We ran r2SCANh on Ca₂₃ThHfW₇O₄₈ in P1̄ and found that its formation energy is -3.1 eV/atom.
We ran DFT-r2SCAN on K₃V₅O₁₄ in P31m and found that its formation energy is -2.5 eV/atom.
When Ag₂₁Hg₃Si₇BO₃₂ in R3 is calculated with DFT-r2SCAN, the formation energy is -1.2 eV/atom.
When Ru3Ge in P63/mmc is calculated with DFT-r2SCAN, the formation energy is 0.1 eV/atom.
When TlAuS₂ in P42₁2 is calculated with DFT-r2SCAN, the formation energy is -0.3 eV/atom.
We ran DFT-r2SCAN on LaYCo in Immm and found that its formation energy is 0.0 eV/atom.
When Mg₂S₂Cl₃ in P1̄ is calculated with DFT-r2SCAN, the formation energy is -1.6 eV/atom.
When AlSi₂C₂N in Cmc2₁ is calculated with r2SCAN+rVV10, the formation energy is -0.7 eV/atom.
When La6SiTe7 in R3 is calculated with r2SCAN+rVV10, the formation energy is -1.8 eV/atom.
We ran DFT-r2SCAN on Re₂BC in P6̄m2 and found that its formation energy is -0.2 eV/atom.
We ran r2SCAN+rVV10 on AcSb in Fm3̄m and found that its formation energy is -1.5 eV/atom.
When AlGeH₃CO₃ in R3̄ is calculated with r2SCAN+D4, the formation energy is -1.5 eV/atom.
We ran PBE0 on Y₇AlGeSi₇O₂₈ in P1 and found that its formation energy is -3.2 eV/atom.
When Ta₃₆InSi₁₇C₁₈ in P6̄m2 is calculated with DFT-r2SCAN, the formation energy is -0.5 eV/atom.
We ran DFT-r2SCAN on MgS2O7 in P-1 and found that its formation energy is -1.8 eV/atom.
We ran DFT-r2SCAN on SrAl₃ in Cmcm and found that its formation energy is -0.3 eV/atom.
We ran DFT-r2SCAN on Mn₄AlB₅ in Cmcm and found that its formation energy is -0.4 eV/atom.
We ran r2SCAN+D4 on Ga2SbSe in P-3m1 and found that its formation energy is -0.3 eV/atom.
We ran r2SCANh on Hf₁₅Ti₇IrNbO₄₈ in Cmm2 and found that its formation energy is -3.5 eV/atom.
When Ba2TiO4 in Pnma is calculated with r2SCANh, the formation energy is -3.3 eV/atom. In the lab, Ba2TiO4 (P21/c) shows a formation enthalpy of -2243 kJ/mol.
When Ti₂Cu₂P₃ in P6₃/mmc is calculated with DFT-r2SCAN, the formation energy is -0.8 eV/atom.
When Pt₄AgAu in P3m1 is calculated with DFT-r2SCAN, the formation energy is 0.0 eV/atom.
When Cs₄Hf₁₀Zr₄C₇O₁₄ in R3 is calculated with DFT-r2SCAN, the formation energy is -2.4 eV/atom.
When GaGeO₃ in P3̄1m is calculated with DFT-r2SCAN, the formation energy is -1.8 eV/atom.
We ran DFT-r2SCAN on Cu₃Ti₃O₈ in P4₃32 and found that its formation energy is -2.3 eV/atom.
We ran DFT-HSE06 on Sr₁₄Ti₁₅SnO₄₅ in P4 (spin-paired calculation) and found that its formation energy is -3.2 eV/atom.
We ran DFT-r2SCAN on sinhalite (MgAlBO₄) and found that its formation energy is -3.0 eV/atom.
When NaBaBiWO₆ in P2₁/m is calculated with DFT-r2SCAN, the formation energy is -2.3 eV/atom.
We ran DFT-r2SCAN on Zr₆Al₄N₃ in Cmcm and found that its formation energy is -1.1 eV/atom.
When TaNb₂N₃ in P6̄m2 is calculated with DFT-r2SCAN, the formation energy is -1.3 eV/atom.
We ran DFT-PBEsol on BaSr2Sc6Zr6Sb6S3 in Immm and found that its formation energy is -1.1 eV/atom.
We ran DFT-PBEsol on Mg13Cd4Al12 in I-43m and found that its formation energy is 0.0 eV/atom.